## trigonal BaCa₂Sb₂ in No. 164
AFQMC on cohesion (against r2SCAN+rVV10) results
auxiliary-field quantum Monte Carlo correction to the cohesive energy: -0.29 eV atom⁻¹

## monoclinic Ag₃SbSe₂S₂ in No. 5, (100) facet
r2SCAN+rVV10 results
surface energy γ: 0.3 J/m²

## hexagonal Ce₂Mn₃Cu₉As₇ in No. 174
DFT (r2SCAN) results
net spin moment: 0.0 Bohr magnetons per atom

## orthorhombic NbRh₆Be₅ in No. 71, compare: mixture
RPBE against the same mixture relaxed again results
RPBE reaction energy for formation from the competing phases: 0.0 meV per atom

## orthorhombic Sc₄Ni₃Si in No. 25, (001) facet, spin-paired calculation
DFT (r2SCAN) results
surface energy γ: 1.1 J/m²

## tetragonal Mn₄Co₃ in No. 139, double counting: fixed, bands: pbesol, kelvin: 600
PBEsol+DMFT at 600 K with a fixed double counting results
relative DMFT spectral weight of the magnetic ions at the poorer gap edge (taken as 0 for no gap or a gap set by a wide band): 0.00 %

## rhombohedral RbBiSe₂ in No. 166
r2SCAN+rVV10 results
elastic shear modulus: 22 GPa
elastic modulus (E): 54 GPa

## S in Pnnm
r2SCAN+rVV10 results
net spin moment: 0.0 Bohr magnetons per atom

## SnGe3Te4 in R3m, (11-20) surface
r2SCAN+rVV10 results
surface energy γ: 0.4 J/m²

## LiBaInBi2 in I-4m2
r2SCAN+rVV10 results
enthalpy of formation: -0.7 eV atom⁻¹

## MgHgF4 in P21/c
the RPA on the volume (on r2SCAN's orbitals) results
V_RPA: 12.51 A^3/atom

## LiNbO3-type MgSnO₃
AFQMC on the volume (with the RPA's size correction) results
V0 (AFQMC): 11.07 A^3/atom
ΔV/V (AFQMC − DFT): -0.4 %
B0 (AFQMC): 175.7 GPa

## Fe5Si2B in I4/mcm, j: 0.95, double counting: fixed, bands: r2scan, kelvin: 600
r2SCAN+DMFT at 600 K with J = 0.95 eV and a fixed double counting results
relative DMFT spectral weight of the magnetic ions at the poorer gap edge (taken as 0 for no gap or a gap set by a wide band): 0.00 %

## orthorhombic Y₂SeS₂ in No. 71, (010) facet
DFT (r2SCAN) results
surface energy γ: 0.5 J/m²

## tetragonal CuAlGeSe₄ in No. 82
hybrid DFT (HSE06) results
calculated band gap: 2.0 eV
measured: CuAlGeSe4 (tetragonal): band gap 2.25 eV

## hexagonal In₂TeSe in No. 187
DFT (r2SCAN) results
r2SCAN electronic dielectric constant: 8.44

## tetragonal CeCoSi₃ in No. 107
DFT (r2SCAN) results
density ρ: 5.87 g/cm^3
energy above the convex hull of competing phases: -29 meV per atom
crystal binding energy relative to isolated atoms: 5.19 eV atom⁻¹
N(EF): 0.58 per eV per atom

## orthorhombic Li₄B₂O₅ in No. 29
r2SCAN+rVV10 results
density ρ: 1.85 g/cm^3
energy above the convex hull of competing phases: 110 meV per atom
crystal binding energy relative to isolated atoms: 5.42 eV atom⁻¹

## monoclinic Al₂Ge₂O₇ in No. 15
AFQMC on the volume (with the RPA's size correction) results
B0 (AFQMC): 116 GPa
V0 (AFQMC): 11.48 A^3/atom
ΔV/V (AFQMC − DFT): 0.2 %
measured: volume 11.39 Å³/atom (diffraction)

## rhombohedral LiSnS₂ in No. 166, (213̄4) facet
r2SCAN+rVV10 results
surface energy γ: 0.3 J/m²

## hexagonal Ba₄Ir₂O₉ in No. 194, double counting: following, bands: r2scan, kelvin: 600
r2SCAN+DMFT at 600 K, paramagnetic results
charge gap of the paramagnetic DMFT solution: 0.0 eV
local magnetic moment at long times in dynamical mean-field theory: 0.70 μB
equal-time local moment from DMFT: 1.549 μB

## chalcopyrite CuAlS2 in I-42d
a learned potential, at 300 K with vibrations, on a structure that the potential relaxed and DFT didn't results
volume at 300 K from a machine-learned potential including vibrational effects: 18.55 A^3/atom
measured: volume 18.38 Å³/atom (diffraction)

## L12 Mn₃Ge, (110) facet
DFT (r2SCAN) results
electron work function: 4.0 eV

## monoclinic YCu₂O₄ in No. 15
r2SCAN+U results
elastic shear modulus: 72 GPa
elastic modulus (E): 191 GPa

## orthorhombic SbSeI in No. 62
r2SCAN+rVV10 results
net spin moment: 0.0 Bohr magnetons per atom

## Al2SiO5 in Pnnm
DFT (r2SCAN) results
enthalpy of formation: -3.2 eV atom⁻¹
measured: formation enthalpy -2576.8 kJ/mol, or -3.3383 eV/atom (andalusite, 298.15 K)

## ThTe in Pm-3m
the RPA on the bulk modulus (on r2SCAN's orbitals) results
B0 (RPA): 97 GPa
measured: bulk modulus 102 GPa (high-pressure X-ray diffraction)

## Zr4Co2In4Sb in P2/m
DFT (r2SCAN) results
bulk modulus B0: 100 GPa

## monoclinic Ag₂CdSiTeSe₃ in No. 8
DD-r2SCANH with spin-orbit coupling results
calculated band gap: 1.4 eV

## tetragonal Mg₂SeS in No. 115
DFT (r2SCAN) results
enthalpy of formation: -1.5 eV atom⁻¹

## triclinic MgCl₆ in No. 2, (011) facet
DFT (r2SCAN) results
surface energy γ: 0.1 J/m²

## hexagonal Na₂Te₂ in No. 194
hybrid DFT (HSE06) results
calculated min. direct gap: 1.00 eV
density ρ: 3.87 g/cm^3
energy above the convex hull of competing phases: 12 meV per atom